DFT results

## ordered Si0.1Ge0.9 [#44]
GFN1-xTB (tight binding) results
bulk modulus B: 69 GPa

## Ga3YN4 [P-43m]
PET-MAD-S 1.6 (machine-learned potential) results
bulk modulus B: 159 GPa

## Ga3PAs2 [#44]
PET-MAD-S 1.6 (machine-learned potential) results
bulk modulus B: 67 GPa

## Pt2MoNb [#25]
MACE-MPA-0 (machine-learned potential) results
bulk modulus B: 252 GPa

## sulfur (S) [#154]
DFT (PBEsol) results
bulk modulus B: 13 GPa
expt.: S (orthorhombic, Fddd): bulk modulus 7.7 GPa

## MoHfB4 [#47]
MACE-MPA-0 (machine-learned potential) results
bulk modulus B: 256 GPa

## HfAs [#225]
DFT (PBE) results
bulk modulus B: 127 GPa

## InPd2Sb [#123]
PET-OMat-S (machine-learned potential) results
bulk modulus B: 104 GPa

## K4HF3 [#123]
DFT (PBEsol) results
bulk modulus B: 28 GPa

## TaSbO5 [#6]
MACE-MPA-0 (machine-learned potential) results
remark: doubtful
bulk modulus B: 183 GPa

## SrGaGeH [P3m1]
DFT (PBE) results
bulk modulus B: 45 GPa

## zinc-blende GaN [F-43m]
PBEsol+D3(BJ) results
bulk modulus B: 197 GPa
expt.: GaN (wurtzite, P63mc): bulk modulus 207 GPa (single crystal, X-ray diffraction)

## Sn6SSe3Te2 [#156]
DFT (PBEsol) results
bulk modulus B: 53 GPa

## zinc-blende ZnSe
DFT (PBEsol) results
bulk modulus B: 65 GPa
expt.: bulk modulus 60 GPa (cubic ZnS type, mean cation polyhedral modulus, equals crystal's by symmetry)

## Zn4TeSe3 [P-43m]
Stillinger-Weber (force field) results
bulk modulus B: 72 GPa

## PtCoGeSi [#6]
PET-OMat-S (machine-learned potential) results
bulk modulus B: 163 GPa

## Al5BSb6 [#156]
MACE-MPA-0 (machine-learned potential) results
bulk modulus B: 58 GPa

## CoPtSi [#156]
MACE-MPA-0 (machine-learned potential) results
bulk modulus B: 189 GPa

## indium monosulfide (InS) [#225]
DFT (PBEsol) results
bulk modulus B: 67 GPa

## Li4BaSe2I2 [P4/mmm]
MACE-MPA-0 (machine-learned potential) results
bulk modulus B: 22 GPa

## Sn3PbBa2O9 [#123]
SevenNet-0 (machine-learned potential) results
bulk modulus B: 140 GPa

## copper (Cu) [#225]
DFT (PBEsol) results
remark: doubtful
bulk modulus B: 182 GPa
expt.: bulk modulus 136.2 GPa (fcc, 300 K, electromagnetic acoustic resonance)

## RuPd3 [#221]
DFT (PBEsol) results
bulk modulus B: 238 GPa

## niobium phosphide (NbP) [#109]
optB88-vdW results
bulk modulus B: 184 GPa
expt.: bulk modulus 207 GPa (synchrotron XRD in a diamond anvil cell)

## NiZrSi2 [#31]
MACE-MPA-0 (machine-learned potential) results
bulk modulus B: 149 GPa

## CsCl-type rubidium iodide
PET-OMAD-S (machine-learned potential) results
bulk modulus B: 13 GPa
expt.: bulk modulus 10.1 GPa (CsCl structure, high-pressure phase, equation-of-state fit extrapolated to zero pressure, high-pressure X-ray diffraction)

## ordered In0.75Ga0.25P [#8]
PET-MAD-S 1.6 (machine-learned potential) results
bulk modulus B: 67 GPa

## Co2Pb9Ca [#191]
PET-OMat-S (machine-learned potential) results
bulk modulus B: 41 GPa

## CsNiFeAs2 [I-4m2]
PET-OMat-S (machine-learned potential) results
bulk modulus B: 39 GPa

## MoTi2N3 [#164]
MACE-MPA-0 (machine-learned potential) results
bulk modulus B: 254 GPa

## CdZn3Se4 [P-43m]
MACE-MPA-0+D3(BJ) (machine-learned potential) results
bulk modulus B: 59 GPa

## ordered Sn0.5Si0.5O2 [#65]
DFT (PBE) results
bulk modulus B: 210 GPa